Simulation summary

When In substituting for Ge in SnGeSTe (R3m) (1 in 7) is calculated with mBJ, the computed largest gap near E$_{F}$ is 0.331 eV and the computed electronic gap between occupied and empty levels is 0.000 eV. When Nb on the W site (site 4 of 4) in ordered WS$_{1.25}$Te$_{0.75}$ (P3m1) (1 in every 12 substituted) is calculated with PBE+D3(BJ), the energy of substitution is -1.38 eV. We ran PBE on a (1 0 0)-oriented surface of ordered GaP$_{0.5}$Sb$_{0.5}$ (Pmn2$_{1}$) (film thickness 8.3 Å) and found that its E$_{vac}$ − E$_{CBM}$ is 3.83 eV. Experimentally, Ba2SnO4 (I4/mmm) has a volume of 16.17 Å³/atom (diffraction). When Ruddlesden-Popper Ba2SnO4 (I4/mmm) is calculated with PET-OMAD-S (machine-learned potential), the mean atomic volume is 16.3 Å3/atom. When B$_{3}$N$_{2}$P (P3m1) is calculated with PET-OMat-S (machine-learned potential), the elastic modulus C$_{44}$ is 201.2 GPa, the polycrystalline Poisson's ratio ν (Hill average) is 0.191, the calculated Vickers hardness (empirical relation) is 29.32 GPa, the longitudinal acoustic velocity (polycrystalline average) is 12.45 km/s, the aggregate shear-wave velocity V$_{S}$ is 7.700 km/s and the θ$_{D}$ from elastic constants is 1279 K. When a neutral O vacancy (next to 1 Ge and 2 Si) in GeSiO4 (P21/c) (36-atom cell, from the pure elements) is calculated with PBE+D3 (remark: doubtful: it includes the strain energy of another functional's geometry), the E$_{form}$ is 4.92 eV. We ran PBEsol on a 2D form of Ge$_{5}$S$_{3}$Se$_{3}$Sn and found that its avg. NN distance r$_{NN}$ is 2.464 angstrom, its thickness between the outermost atoms is 2.745 angstrom, its lattice parameter a is 5.634 angstrom, its unit-cell parameter b is 8.800 angstrom, its average bond length from Sn to its 3 closest atoms is 2.724 angstrom and its average bond length from Ge to its 3 closest atoms is 2.544 angstrom. When As$_{4}$NiPt (P2$_{1}$/c) is calculated with PBE, the B$_{0}$ is 122 GPa. We ran PBE+D3(BJ) on P on the Se site (site 4 of 4) in Hf$_{3}$S$_{6}$Se$_{4}$Ta$_{2}$ (P3m1) (1 in every 12 substituted) and found that its lattice parameter a is 3.526 angstrom, its cell parameter along the c axis is 29.36 angstrom, its avg. dopant–NN distance (3 neighbors) is 2.552 angstrom and its relative change in volume per atom is -0.928 %. We ran revPBE on a (10-10) film of TiReSi (about 8 Å thick (on the ordered crystal's own axes), with W for the outermost Re) and found that its computed band gap is 0.00 eV. We ran PBE on Hg on the Sc site in a sheet of GeSc$_{2}$Te$_{4}$ (1 in every 8 substituted) (remark: doubtful: it includes the strain energy of another functional's geometry) and found that its energy of substitution is 3.08 eV. We ran WC on the (11-20) surface of Ga3P2As (P3m1) (7.8 Å film) and found that its ionisation energy is 5.24 eV. We ran PBEsol on a (1 1 0)-oriented surface of Si$_{4}$VW (C2/m) (film thickness 8.8 Å) and found that its work function φ is 5.00 eV. We ran r²SCAN+rVV10 on a 2D form of MoPtS$_{3}$Se (Pm) (2-layer slab) and found that its net magnetic moment μ is 0.00 Bohr magnetons per atom. We ran PBEsol+D3(BJ) on a 2D form of BiSSbTe$_{2}$ (R3m) (3-layer slab) (remark: doubtful) and found that its ionisation energy is 3.92 eV. When a 2D form of ordered AlSe$_{0.5}$S$_{0.5}$ (R3m) (1L) is calculated with PBE+D3(BJ), the cleaving energy is 0.28 J/m². When neutral interstitial Cr in CrF$_{3}$ (R$\bar{3}$c) (periodic cell with 32 atoms) is calculated with BLYP, the net μ$_{spin}$ per cell is 30 Bohr magnetons and the maximum spin magnetic moment on a single atom is 3.688 Bohr magnetons. We ran r2SCAN on Sn substituting for As in Al2PAs (R3m) (14.3% Sn) and found that its lattice parameter a is 3.952 angstrom, its cell parameter along the c axis is 19.59 angstrom, its avg. dopant–NN distance (4 neighbors) is 2.592 angstrom and its relative change in volume per atom is 2.049 %. We ran r2SCAN on a neutral Li vacancy defect in CLi (Immm) (periodic cell with 32 atoms) and found that its avg. 1NN radial relaxation around the defect (+ outward, − inward) is 0.061 angstrom and its maximum atomic displacement in the host lattice is 0.234 angstrom. When a (0 0 1)-oriented surface of GeSiW (Cmcm) (film thickness 4.6 Å) is calculated with PBEsol, the avg. NN distance r$_{NN}$ is 2.562 angstrom, the vertical distance between the film's topmost and bottommost nuclei is 3.200 angstrom and the smallest interatomic separation is 2.527 angstrom. We ran PBE on ordered Ge$_{0.5}$Si$_{2.5}$P$_{4}$ (Pm) and found that its E$_{form}$ is 0.03 eV per atom. We ran PBE on a (11$\bar{2}$0)-oriented surface of HfMoN$_{2}$ (P$\bar{6}$m2) (film thickness 6.0 Å) and found that its density of states within about 0.2 eV of the Fermi energy is 0.885 states/eV per atom. We ran WC on neutral Se on the S site (6-fold site) in a sheet of ordered Sc$_{2}$S$_{1.5}$Se$_{1.5}$ (periodic cell with 20 atoms) and found that its ionisation energy is 6.43 eV. When a neutral K vacancy defect in perovskite F$_{3}$KMg (relative to the pure elements, supercell of 40 atoms) is calculated with PBE+D3 (remark: doubtful: it includes the strain energy of another functional's geometry), the E$_{form}$ is 7.13 eV. We ran PBE on As$_{3}$PTlY$_{3}$Zn (R3m) and found that its volumetric mass density is 4.569 g/cm^3, its avg. NN distance r$_{NN}$ is 2.677 angstrom, its lattice parameter a is 9.270 angstrom, its cell parameter along the c axis is 11.61 angstrom, its average bond length from P to its 4 closest atoms is 2.658 angstrom and its average bond length from As to its 4 closest atoms is 2.753 angstrom. We ran r²SCAN+SOC on neutral As on the In site (next to 3 As and 1 Sb) in ordered In$_{0.5}$Ga$_{0.5}$Sb$_{0.25}$As$_{0.75}$ (R3m) (relative to the pure elements, supercell of 32 atoms) (remark: doubtful: it includes the strain energy of another functional's geometry) and found that its E$_{form}$ is 1.92 eV. When Sn on the Ga site in ordered Ga$_{0.5}$Al$_{0.5}$As (Pmn2$_{1}$) (1 in every 8 substituted) is calculated with PBE, the lattice parameter a is 4.100 angstrom, the unit-cell parameter b is 8.199 angstrom, the cell parameter along the c axis is 5.792 angstrom, the avg. dopant–NN distance (4 neighbors) is 2.684 angstrom and the relative change in volume per atom is 2.340 %. When a (0 1 0)-oriented surface of ordered In$_{0.25}$Ga$_{0.25}$Al$_{0.5}$P (Cm) (film thickness 9.8 Å) is calculated with LAK, the computed band gap is 1.64 eV. We ran r²SCAN+rVV10 on a sheet of WSeTe (P63mc) (1 layer) (remark: doubtful: it includes the strain energy of another functional's geometry) and found that its E$_{form}$ is -0.23 eV per atom. We ran LDA on a neutral Sn vacancy defect in O$_{4}$SnV (Cmmm) (relative to the pure elements, supercell of 24 atoms) (remark: doubtful: it includes the strain energy of another functional's geometry) and found that its E$_{form}$ is 3.16 eV. We ran PBEsol on In on the Tl site in B32 NaTl (with 6.25% indium) and found that its lattice parameter a is 7.467 angstrom, its avg. dopant–NN distance (8 neighbors) is 3.215 angstrom and its relative change in volume per atom is -0.522 %. Experiment gives S2Ti (P-3m1) a = 3.41 Å (CdI2 type). When S$_{2}$Ti (P$\bar{3}$m1) is calculated with PBE+D3(BJ), the lattice parameter a is 3.357 angstrom and the cell parameter along the c axis is 5.518 angstrom.